We ran DFT-r2SCAN on ω-titanium and found that its shear elastic modulus is 70.5 GPa, its Young's modulus is 177 GPa, its Poisson's coefficient ν is 0.25, its density ρ is 4.67 g/cc, its hydrostatic bulk modulus is 119 GPa and its A^U is 0.20. Experiment gives Ti (P6/mmm) a shear modulus of 60 GPa (polycrystal, resonant ultrasound), a Young's modulus of 152 GPa (polycrystal, resonant ultrasound) and a bulk modulus of 111 GPa (polycrystal, resonant ultrasound). Experiment gives Ti (P63/mmc) a density of 4.5 g/cm³ (wire). Experiment gives Ti (hcp, P63/mmc) a Poisson's ratio of 0.34.
When PdCo3Se8 (C2/m, No. 12) is calculated with r²SCAN+rVV10, the reflectance at a wavelength of 450 nm is 53 %, the reflectance at a wavelength of 550 nm is 51 %, the reflectance at a wavelength of 633 nm is 51 % and the reflectance at a wavelength of 650 nm is 52 %.
We ran DFT-HSE06 on NpCrSr2O6 (I4/m, No. 87) and found that its calculated electronic band gap is 3.09 eV.
We ran r²SCAN+U on pyroxene CoSrGe2O6 and found that its calculated minimum direct band gap is 2.77 eV.
When rock salt copper monobromide is calculated with r²SCAN shifted to the HSE06 gap, the refractive index n (λ → ∞) is 2.34, the optical permittivity ε_opt is 5.49, the index of refraction at 589 nm is 2.43, the photon energy at which the direct absorption coefficient reaches 1 μm⁻¹ is 3.87 eV, the calculated offset of the absorption onset above the band gap is 1.88 eV and the photon energy at which the direct absorption coefficient reaches 10 μm⁻¹ is 4.42 eV. Measurements on CuBr (F-43m) find an electronic permittivity of 4.4 (optical dielectric constant). Measurements on CuBr (zincblende, F-43m) find a refractive index of 2.16 (single crystal, at 535 nm, 298 K).
We ran r²SCAN+rVV10 on SnZrSe3 (Pnma, No. 62) and found that its NN Zr–Se separation is 2.67 Å and its NN Sn–Se separation is 2.72 Å.
We ran DFT-r2SCAN on Ni4Sc3P4 (Immm, No. 71) (remark: metallic, and in good metals electrons carry most of the heat) and found that its Pugh's ratio B/G is 1.64, its longitudinal elastic wave velocity (v_l) is 7.25 km/s, its shear wave velocity is 4.20 km/s, its average acoustic velocity is 4.66 km/s, its Θ_D is 586 K and its theoretical minimum κ_L is 1.5 W/m-K.
We ran r²SCAN shifted to the HSE06 gap on Pt2TlS3 (P-3m1, No. 164) and found that its calculated offset of the absorption onset above the band gap is 0.01 eV, its photon energy at which the direct absorption coefficient reaches 10 μm⁻¹ is 1.79 eV, its direct absorption coefficient at 589 nm is 23 per μm and its maximum theoretical PV efficiency for a 0.5-micrometer-thick absorber (direct absorption only) is 30.1 %.
When Rh6CaAs4 (P-6m2, No. 187) is calculated with DFT-r2SCAN, the Bader volume averaged over Ca sites is 12.4 Å3, the Bader volume averaged over Rh sites is 16.1 Å3 and the Bader volume averaged over As sites is 15.5 Å3.
We ran r²SCAN + SOC on ordered ThTa0.5Nb0.5N3 (P21/c, No. 14) and found that its valence-band spin-splitting energy is 0.00 meV, its valence-band spin-splitting coefficient α is 0.00 eV Å, its spin-orbit-induced spin splitting in the conduction band is 0.00 meV and its conduction-band spin-splitting coefficient α is 0.00 eV Å.
We ran DFT-r2SCAN on Mg5Pt6Zn (Immm) and found that its mean atoms-in-molecules (AIM) charge on Mg is 1.63 e, its mean atoms-in-molecules (AIM) charge on Pt is -1.46 e and its mean atoms-in-molecules (AIM) charge on Zn is 0.61 e.
When Pu2K2Cl7 (Cmmm, No. 65) is calculated with r²SCAN+U, the average volume per atom is 31.3 Å3/atom.
We ran r²SCAN shifted to the HSE06 gap on Rb2TeO3 (P-3) and found that its index of refraction at 589 nm for light polarized perpendicular to the c-axis is 1.77 and its refractive index at 589 nm for light polarized along c is 1.67.
We ran DFT-r2SCAN on CoRuIr6 (P4/mmm) and found that its g(E_F) is 0.75 per eV per atom.
We ran r²SCAN+rVV10 on C4H4N4Cl2 (P21/c, No. 14) and found that its Pugh's ratio B/G is 2.31, its longitudinal elastic wave velocity (v_l) is 3.64 km/s, its shear wave velocity is 1.90 km/s, its average acoustic velocity is 2.13 km/s, its Θ_D is 282 K and its theoretical minimum κ_L is 0.82 W/m-K.
When CdGe5Br12 (C2/m, No. 12) is calculated with r²SCAN+rVV10, the NN Cd–Br separation is 2.78 Å and the NN Ge–Br separation is 2.81 Å.